With r²SCAN, we obtain for ordered KSe₀.₇₅S₀.₂₅ [P3m1, no. 156] a hole mass (harmonic mean over directions) of 1.010 m_e, a highest zone-centre vibration of the computed cell of 356.5 cm⁻¹ and an energy of mixing from KS and KSe in the P63/mmc structure of 5.020 meV/atom. Calculations on rhombohedral perovskite potassium niobium oxide ((0001) biaxial strain, ε = -1%) with LAK yield a volume of 13 Å³/atom. Measurements on unstrained KNbO3 (P4mm) find a volume of 12.98 Å³/atom (diffraction). Calculations on Ag₂ZnSiS₄ [I4̄2m, no. 121] with r²SCAN (remark: without LO-TO splitting) yield a highest zone-center phonon frequency of 510 cm-1. With r2SCAN+SOC, we obtain for InGa2AuAs4 [Pmm2] a density of states within about 0.2 eV of the Fermi level of 0.295 states/eV per atom. Calculations on LaY₂Cd₃ [P3̄m1, no. 164] with PET-MAD-S 1.6 (machine-learned potential) yield a transverse speed of sound in a polycrystal of 1.848 km/s and an elastic Debye temperature of 204.6 K. With r²SCAN, we obtain for Y6Al2O [Fm-3m] a formation energy of -0.9 eV/atom. Calculations on NaAgCdGeSe₄ [I4̄, no. 82] with GW (G0W0 from HSE06) yield a theoretical band gap of 2.2 eV. With r2SCAN+D3(BJ)-ATM, we obtain for Te₃SeO₈ [C2, no. 5] (under an applied pressure of 2 GPa) a theoretical smallest direct gap of 3.491 eV. Calculations on Hf₂TaSe₄Te₂ [C2/m, no. 12] with DFT-LDA (remark: doubtful) yield a density of states within about 0.2 eV of the Fermi level of 0.418 states/eV per atom. With HSE, we obtain for Sr₃Mg₂Cu₂As₄ [P3̄m1, no. 164] a volume of 24 Å³/atom. With HSE06+D3(BJ), we obtain for ordered SnSe₁.₅Te₀.₅ [P3m1, no. 156] a formation energy of -0.3 eV/atom. Calculations on Cd₂HgSTe₂ [Cm, no. 8] with Stillinger-Weber (force field) yield a lowest optical phonon at the zone centre (negative if imaginary) of 57.34 cm⁻¹. With SevenNet-l3i5 (machine-learned potential), we obtain for MgTiIrGa [F4̄3m, no. 216] (-1% [111] uniaxial strain) an energy relative to the unstrained cell of 1.097 meV/atom and a uniaxial stress, positive in tension of -2.364 GPa. With r²SCAN, we obtain for YScTe [P4/nmm, no. 129] a phonon-limited resistivity at 300 K of 42 μΩ cm. Calculations on Er₂In₂S [R3̄m, no. 166] with SevenNet-l3i5 (machine-learned potential) yield a lowest optical phonon at the zone centre (negative if imaginary) of 43.60 cm⁻¹. Calculations on YAlO3 [Pnma] with DD-PBE0 yield a theoretical band gap of 8.2 eV. With r2SCAN+D3(BJ), we obtain for YZnNS [R-3m] a volume of 17 Å³/atom. Calculations on Si₃C [R3m, no. 160] (under an applied pressure of 7.5 GPa) with HSE (remark: doubtful: the result may owe much to the strain of another method's geometry) yield a density of states within about 0.2 eV of the Fermi level of 0.176 states/eV per atom and a mean Fermi velocity of 8.917 10⁵ m/s. Calculations on MgCl2 [P42/mnm] with HSE06+BSE yield a refractive index at 589 nm with excitons of 1.897. In experiments on MgCl2 (chloromagnesite), the refractive index is 1.675 (at 589 nm, anisotropic crystal). Calculations on Al₄N₃P [P4̄3m, no. 215] ((001) biaxial strain, ε = +0.75%) with GGA-PBEsol yield a volume of 13 Å³/atom. Calculations on Ag2Cu4AsPS8 [Pm] with HSE yield a formation energy of -0.3 eV/atom. Calculations on CoAl₄ [I4/m, no. 87] with SevenNet-0 (machine-learned potential) yield a formation energy of -0.2 eV/atom. Experiment gives CoAl4 (phase not stated) a formation enthalpy of -38.5 kcal/mol, or -0.334 eV/atom (298 K). Calculations on HfCdZn [P4/nmm, no. 129] (with the lattice vectors of HfAgZn) with r²SCAN yield a density of states within about 0.2 eV of the Fermi level of 0.546 states/eV per atom, a Drude plasma energy (mean over directions) of 4.549 eV, a Drude plasma energy (in the basal plane) of 4.906 eV, a Drude plasma energy (along c) of 3.732 eV, a resistivity times mean free path, ρλ (mean over directions) of 13.45 10⁻¹⁶ Ω m² and a resistivity times mean free path, ρλ (in the basal plane) of 11.54 10⁻¹⁶ Ω m². Calculations on ordered HfTa₀.₅Nb₀.₅C₂ [I4/mmm, no. 139] with GGA-PBEsol yield a bulk modulus of 291 GPa.